{"compound": "sodium ferrate(IV)", "space_group": "C2/c", "measured": "Na4FeO4 (P-1): ordered moment = 3.36 μB (for Fe, 2 K, neutron powder diffraction)", "method": "r2SCANh", "highest magnetic moment on any atom [μB]": 2.98, "J_s [T]": 0.38, "min(E_non-FM) − E_FM [meV per magnetic atom]": 2}
{"compound": "Be3Sc2O3(BO3)2", "space_group": "R3", "method": "r²SCAN", "computed smallest direct band-gap energy E_g,dir [eV]": 4.85}
{"compound": "manganese tungstate", "space_group": "I41md", "measured": "MnWO4 (huebnerite, P2/c): density = 7 g/cm³", "method": "r2SCAN+U", "mass per unit volume [g/cc]": 7.17}
{"compound": "iron monoboride", "space_group": "Cmcm", "measured": "FeB (FeB type, Pnma): saturation moment per atom = 0.56 μB (bulk magnetic measurements); FeB (Pnma): ordered moment = 1.1 μB (for Fe, 4 K, magnetisation)", "method": "GGA-PBE", "highest magnetic moment on any atom [μB]": 1.28, "J_s [T]": 0.00, "absolute spin polarisation at the Fermi level [%]": 0.0, "min(E_non-FM) − E_FM [meV per magnetic atom]": -2}
{"compound": "Ac2Al2VO7Br", "space_group": "P4bm", "method": "r2SCAN+U", "G [GPa]": 38, "E [GPa]": 103}
{"compound": "TaCoGe", "space_group": "Pnma", "method": "r²SCAN", "total magnetic moment per atom [μ_B/atom]": 0.00}
{"compound": "RuSb2Te", "space_group": "Immm", "measured": "RuSb2Te (skutterudite, Im-3): band gap = 1.2 eV", "method": "HSE", "computed energy gap [eV]": 0.00}
{"compound": "strontium carbonate", "space_group": "R32", "measured": "SrCO3 (Pnma): formation enthalpy = -1220.1 kJ/mol (298 K)", "method": "HSE", "formation enthalpy [eV atom⁻¹]": -2.33}
{"compound": "Li2Mo3Se4", "space_group": "P1", "method": "r²SCAN", "formation enthalpy [eV atom⁻¹]": -0.90}
{"compound": "RbHg2", "space_group": "Imma", "method": "r²SCAN", "cell volume per atom [Å³/atom]": 34.8}
{"compound": "AuTaCl7", "space_group": "P1", "method": "HSE", "computed smallest direct band-gap energy E_g,dir [eV]": 2.29}
{"compound": "HfMn6Sn6", "space_group": "P6/mmm", "measured": "ordered moment = 2.18 μB (powder, for Mn, 2 K, neutron diffraction)", "method": "r²SCAN", "highest magnetic moment on any atom [μB]": 3.59, "J_s [T]": 0.00, "absolute spin polarisation at the Fermi level [%]": 0.0, "min(E_non-FM) − E_FM [meV per magnetic atom]": -30}
{"compound": "Si2NHCl6", "space_group": "Cm", "method": "r2SCAN+D4", "formation enthalpy [eV atom⁻¹]": -1.31}
{"compound": "Cs2SrHgBr6", "space_group": "Fm-3m", "method": "r2SCAN+rVV10", "total magnetic moment per atom [μ_B/atom]": 0.00}
{"compound": "lithium orthotellurate", "space_group": "R-3", "system": "ion: Li, by: vacancy", "method": "the learned potential PET-MAD (on structures that it relaxed and DFT didn't)", "activation energy for Li vacancy hopping (machine-learned force field) [eV]": 0.48, "MLIP migration energy for three-dimensional vacancy-mediated Li diffusion [eV]": 0.56}
{"compound": "Ca2Co2SiC", "space_group": "Immm", "method": "r²SCAN", "G [GPa]": 46, "E [GPa]": 120}
{"compound": "VMnSi4", "space_group": "P4/mmm", "system": "no spin", "method": "GGA-PBE", "G [GPa]": 118, "E [GPa]": 292}
{"compound": "bismuth chloride", "space_group": "P21/c", "method": "r2SCAN+D4", "total magnetic moment per atom [μ_B/atom]": 0.00}
{"compound": "potassium hexafluoroaluminate", "space_group": "Fm-3m", "method": "r²SCAN", "total magnetic moment per atom [μ_B/atom]": 0.00}
{"compound": "Li4Ge7O16", "space_group": "R-3m", "method": "r²SCAN", "computed energy gap [eV]": 3.61}
{"compound": "KBiCdO4", "space_group": "P2/m", "system": "no spin", "method": "r2SCAN+rVV10", "G [GPa]": 20.7, "E [GPa]": 55.9}
{"compound": "bismuth vanadate", "space_group": "Pmn21", "measured": "BiVO4 (Pbcn): volume = 13.51 Å³/atom (diffraction)", "method": "GGA-PBE", "cell volume per atom [Å³/atom]": 17.5}
{"compound": "LuPtSi", "space_group": "P-62m", "method": "GGA-PBE", "formation enthalpy [eV atom⁻¹]": -1.10}
{"compound": "Tm3Pd4Ge4", "space_group": "Immm", "method": "GGA-PBE", "bulk modulus B_0 [GPa]": 116}